Within r2SCAN, for one domain at 0 K, Na4Al3Si3O12Cl (P-43n) is found to have an absolute c-axis piezoelectric strain coefficient d33 of 0.0 pC/N.

orthorhombic SbTeI (Pnma, No. 62) was studied in HSE06+D3, where its ΔEf equals -0.24 eV per atom. In experiments on SbTeI (C2/m), the formation enthalpy is -55.9 kJ/mol (at 298 K, by electromotive force measurements).

tetragonal ordered PbZr₀.₅Ti₀.₅O₃ (I4mm, No. 107) was studied in HSE06 with spin-orbit coupling, where its calculated energy gap equals 3.12 eV.

orthorhombic CrOBr₂ (Immm, No. 71) was studied in r2SCAN+rVV10, where its highest magnetic moment on any atom equals 2.04 Bohr magnetons, its saturation magnetic polarisation Js equals 0.00 T and its ferromagnetic stabilization energy relative to the lowest competing magnetic order equals -2.1 meV per magnetic atom.

Within r2SCAN+U, triclinic Li₂CuFeF₆ (P1, No. 1) is found to have a highest magnetic moment on any atom of 3.48 Bohr magnetons, a saturation magnetic polarisation Js of 0.00 T and a ferromagnetic stabilization energy relative to the lowest competing magnetic order of -6 meV per magnetic atom.

Within PBEsol, tetragonal Dy₂Rh₂CuBi₂ (P4̄m2, No. 115) is found to have a density of 11.60 g/cc and a DOS at the Fermi level of 0.62 per eV per atom.

monoclinic Na₇Lu₃Ti₂O₁₂ (P2, No. 3) was studied in HSE06, of the electrons alone, at long wavelengths, where its refractive index (RI) equals 1.839 and its optical anisotropy Δn equals 0.204.

Within r2SCAN with independent particles and G0W0's gap, at long wavelengths, orthorhombic Ba₃LuSb₂O₉ (Immm, No. 71) (gap: G0W0, wavelength: 311, thickness: 500) is found to have a n(0) (IPA) of 2.05 and a long-wavelength birefringence in the independent-particle approximation of 0.015.

orthorhombic AgGaTeSe (I2₁2₁2₁, No. 24) was studied in r2SCAN+rVV10 with independent particles and HSE06's gap, where its electronic contribution to the relative permittivity at the independent-particle level equals 8.23, its variation of the optical absorption onset with polarisation equals 0.24 eV, its theoretical maximum solar cell efficiency for a film 500 nm thick equals 30.2 % and its optical absorption coefficient α at 589 nm equals 5.34 per μm.

Within isotropic Eliashberg theory in PBEsol, ZrSiS (R-3m) is found to have a superconducting critical temperature Tc from the isotropic Eliashberg equations of 0.4 K.

PdCuAl4 (P4/mmm) was studied in r2SCAN, where its calculated energy gap equals 0.00 eV.

Within anisotropic Eliashberg theory in PBEsol, cubic Li₂PtGe (F4̄3m, No. 216) is found to have a critical temperature within the anisotropic Migdal–Eliashberg formalism of 1.3 K.

trigonal RbIrPbH₆ (P3m1, No. 156) was studied in r2SCAN, where its ΔEf equals -0.20 eV per atom.

Within r2SCAN, monoclinic LiSc₂MoSi₂ (P2₁/m, No. 11) is found to have a ΔEf of -0.58 eV per atom.

cubic BaNiSn₃ (Pm3̄m, No. 221) was studied in r2SCAN+rVV10, where its net magnetization equals 0.00 μB/atom.

Within HSE06, rhombohedral Li₃BaCd₂P₃ (R3m, No. 160) is found to have a calculated energy gap of 1.38 eV.

orthorhombic ZrB₂O₄F₂ (Fmm2, No. 42) was studied in HSE06, where its E_compound − E_competing phases equals 64 meV atom⁻¹.

Within r2SCAN+rVV10, tetragonal Ag₂FeGaS₄ (I4̄, No. 82) is found to have a density of 4.63 g/cc, an E_compound − E_competing phases of 33 meV atom⁻¹ and an atomisation energy per atom of 3.82 eV per atom.

Within r2SCAN, rhombohedral K₂Na₂BeP₂ (R3̄m, No. 166) is found to have a calculated direct band gap of 1.37 eV.

tetragonal Li₄NH (I4₁/a, No. 88) was studied in r2SCAN, where its density equals 1.23 g/cc and its E_compound − E_competing phases equals -3 meV atom⁻¹.

Within an optimally tuned hybrid with spin-orbit coupling, chalcopyrite CdSiAs₂ is found to have a calculated energy gap of 1.41 eV. Measurements on it find a band gap of 1.6 eV.

Within PBEsol, CaLaBe2Si2 (P-3m1) is found to have a ΔEf of -0.47 eV per atom.

YIr3B (Pm-3m) was studied in r2SCAN, where its density equals 15.17 g/cc, its E_compound − E_competing phases equals 39 meV atom⁻¹, its atomisation energy per atom equals 7.03 eV per atom and its DOS at the Fermi level equals 0.47 per eV per atom.

Within r2SCAN+rVV10, ScTe2 (P-3m1) is found to have a net magnetization of 0.00 μB/atom.